First-principles data

At the PBE+D3(BJ) level, Si substituting for Sb in SnBi2Sb2Te7 in P-3m1 (16.7% Si) shows a lattice constant a of 4.317 Å, a lattice constant c of 23.51 Å, a mean distance from the doped site to its 6 nearest neighbours of 2.917 Å and a change in volume per atom of -1.935 %.

At the GGA-PBEsol level, SiO2 (silicon(IV) oxide) in P2_1 shows a lattice constant a of 4.983 Å, a lattice constant b of 8.322 Å and a lattice constant c of 5.069 Å.

According to GGA-PBE, indium on the gallium site in GaP (gallium monophosphide) (on 1 of 16 sublattice sites) has a lattice constant a of 5.533 Å, a mean distance from the doped site to its 4 nearest neighbours of 2.531 Å and a change in volume per atom of 1.571 %.

At the rVV10 level, silicon on the antimony site in hexagonal GST225 (on 1 of 8 sublattice sites) shows a lattice constant a of 4.306 Å, a lattice constant c of 17.41 Å, a mean distance from the doped site to its 6 nearest neighbours of 3.050 Å and a change in volume per atom of -1.571 %.

According to GGA-PBEsol, fluorine on the oxygen site (site 1 of 2) in ZrHfGe2O8 in I-4 (on 1 of 16 sublattice sites) has a lattice constant a of 4.936 Å, a lattice constant c of 10.47 Å, a mean distance from the doped site to its nearest neighbour of 2.078 Å and a change in volume per atom of 2.354 %.

At the LDA level, copper on the cobalt site (site 3 of 3) in PdCo3 in Pmm2 (dopant: Cu, 4.17%) shows a lattice constant a of 2.544 Å, a lattice constant b of 4.036 Å, a lattice constant c of 4.386 Å, a mean distance from the doped site to its 12 nearest neighbours of 2.533 Å and a change in volume per atom of 0.285 %.

At the GGA-PBEsol level, chlorine on the oxygen site (next to 1 Ir and 2 Nb) in VNbIr2O8 in Pmmm (on 1 of 16 sublattice sites) shows a lattice constant a of 3.117 Å, a lattice constant b of 6.369 Å, a lattice constant c of 6.700 Å, a mean distance from the doped site to its 3 nearest neighbours of 2.292 Å and a change in volume per atom of 3.932 %.

According to GGA-PBEsol, Si3Ge2Sn in Imm2 has a lattice constant a of 4.023 Å, a lattice constant b of 4.026 Å, a lattice constant c of 17.09 Å, a density of 4.178 g/cm³, a mean distance to the nearest neighbour of 2.431 Å and a shortest distance between two atoms other than H of 2.387 Å.

At the GGA-PBE level, BiNiPdSb in P3m1 shows a lattice constant a of 4.133 Å, a lattice constant c of 5.537 Å, a density of 10.05 g/cm³, a mean distance to the nearest neighbour of 2.685 Å and a shortest distance between two atoms of 2.670 Å.

According to GGA-PBE, ZrHfC2 in P4/mmm has a lattice constant a of 3.309 Å, a lattice constant c of 4.678 Å, a density of 9.525 g/cm³, a mean distance to the nearest neighbour of 2.339 Å and a shortest distance between two atoms of 2.339 Å.

According to GGA-PBEsol, AlInSb2 in I-42d has a lattice constant a of 6.339 Å, a lattice constant c of 12.66 Å, a density of 5.031 g/cm³, a mean distance to the nearest neighbour of 2.709 Å and a shortest distance between two atoms of 2.672 Å.

According to r²SCAN, AlIn5P4As2 in P3m1 has a lattice constant a of 4.163 Å and a lattice constant c of 20.54 Å.

According to r²SCAN+D3(BJ), arsenic on the sulfur site in MoSTe in R3m (dopant: As, 14.3%) has a lattice constant a of 3.379 Å, a lattice constant c of 19.07 Å, a mean distance from the doped site to its 3 nearest neighbours of 2.535 Å and a change in volume per atom of -0.632 %.

According to GGA-PBE, Al2PSb in Ima2 has a lattice constant a of 8.297 Å, a lattice constant b of 8.315 Å and a lattice constant c of 11.71 Å.

According to LDA, NbTa3O10 in Pm has a lattice constant a of 5.622 Å, a lattice constant b of 3.521 Å and a lattice constant c of 11.76 Å.

At the LDA level, germanium-IV shows a lattice constant a of 6.883 Å, a density of 5.918 g/cm³, a mean distance to the nearest neighbour of 2.433 Å and a shortest distance between two atoms other than H of 2.433 Å. Measurements on it find a = 6.932 Å and a density of 5846 kg/m³ (δ, cubic, metastable, decompressed from high pressure).

According to GGA-PBEsol, Bi substituting for Te (site 2 of 2) in Zn2STe in P3m1 (1 in 8) has a lattice constant a of 4.030 Å, a lattice constant c of 13.38 Å, a mean distance from the doped site to its 4 nearest neighbours of 2.611 Å and a change in volume per atom of 0.137 %.

At the r²SCAN level, GaAlY6C2 in Fm-3m shows a lattice constant a of 9.743 Å.

According to LDA, epsilon-SnCu3 in Pmmn has a lattice constant a of 4.208 Å, a lattice constant b of 5.386 Å, a lattice constant c of 4.734 Å, a density of 9.574 g/cm³, a mean distance to the nearest neighbour of 2.566 Å and a shortest distance between two atoms of 2.533 Å. In the lab, SnCu3 (Pmmn) shows a = 4.32, b = 5.49, c = 4.74 Å (diffraction, on the paper's own axes) and a density of 8.9 g/cm³ (orthorhombic Cu3Ti type).

According to r²SCAN, AlGaAsP in P3m1 has a lattice constant a of 3.924 Å, a lattice constant c of 6.467 Å, a density of 3.901 g/cm³, a mean distance to the nearest neighbour of 2.393 Å and a mean distance from P to its 4 nearest neighbours of 2.390 Å.

At the GGA-PBEsol level, bismuth on the silicon site (next to 4 C) in GeSi2C2Sn in P3m1 (on 1 of 8 sublattice sites) shows a lattice constant a of 3.581 Å, a lattice constant c of 8.746 Å, a mean distance from the doped site to its 4 nearest neighbours of 2.407 Å and a change in volume per atom of 5.696 %.

According to GGA-PBEsol, tetragonal moly disilicide has a lattice constant a of 3.194 Å, a lattice constant c of 7.830 Å, a density of 6.325 g/cm³, a mean distance to the nearest neighbour of 2.590 Å and a shortest distance between two atoms of 2.584 Å. Experimentally, MoSi2 (I4/mmm) has a = 3.202 Å and a density of 6.2 g/cm³ (tetragonal, 293 K).

According to r²SCAN, Ge substituting for Al in Ti2AlN in P63/mmc (1 in 8) has a lattice constant a of 2.979 Å, a lattice constant c of 13.56 Å, a mean distance from the doped site to its 12 nearest neighbours of 2.882 Å and a change in volume per atom of -0.532 %.

At the r²SCAN+D3(BJ) level, tin on the arsenic site (3-fold site) in As2S3 (arsenious sulfide) in C2/m (dopant: Sn, 12.5%) shows a lattice constant a of 13.19 Å, a lattice constant b of 3.616 Å, a lattice constant c of 9.228 Å, a mean distance from the doped site to its 3 nearest neighbours of 2.625 Å and a change in volume per atom of 0.912 %.

At the GGA-PBEsol level, PbSiGe2 in P-4m2 shows a lattice constant a of 4.152 Å and a lattice constant c of 6.004 Å.

At the GGA-PBE level, AlAgSSe in R3m (biaxially strained by +3% in the ordered crystal's own (0001) plane) shows a lattice constant a of 4.208 Å and a lattice constant c of 19.58 Å.

At the GGA-PBE level, yttrium on the calcium site (5-fold site) in BiAlCa4 in P4mm (on 1 of 16 sublattice sites) shows a lattice constant a of 4.807 Å, a lattice constant c of 8.518 Å, a mean distance from the doped site to its 5 nearest neighbours of 3.371 Å and a change in volume per atom of -1.691 %.

According to GGA-PBE, scandium on the hafnium site in rock-salt hafnium(III) nitride (on 1 of 16 sublattice sites) has a lattice constant a of 4.532 Å, a mean distance from the doped site to its 6 nearest neighbours of 2.267 Å and a change in volume per atom of -0.161 %.

At the r²SCAN level, LaSH in P4/nmm shows a lattice constant a of 4.071 Å, a lattice constant c of 6.605 Å, a density of 5.217 g/cm³, a mean distance to the nearest neighbour of 2.655 Å and a shortest distance between two atoms of 2.499 Å.

At the r²SCAN+D3(BJ) level, arsenic on the sulfur site (next to 3 Sn) in SnTiS2Te2 in P3m1 (on 1 of 8 sublattice sites) shows a lattice constant a of 3.728 Å, a lattice constant c of 12.86 Å, a mean distance from the doped site to its 3 nearest neighbours of 2.636 Å and a change in volume per atom of 0.435 %.

According to GGA-PBE, Ir (iridium) has a lattice constant a of 3.868 Å, a density of 22.06 g/cm³, a mean distance to the nearest neighbour of 2.735 Å and a mean distance from Ir to its 12 nearest neighbours of 2.735 Å. As measured, it has a = 3.839 Å (fcc, 293 K) and a density of 22.4 g/cm³ (fcc, 293 K).

At the r²SCAN level, P substituting for Si (site 3 of 3) in GeSi3 in P-6m2 (1.85% P) shows a lattice constant a of 3.872 Å, a lattice constant c of 12.73 Å, a mean distance from the doped site to its 4 nearest neighbours of 2.385 Å and a change in volume per atom of -0.139 %.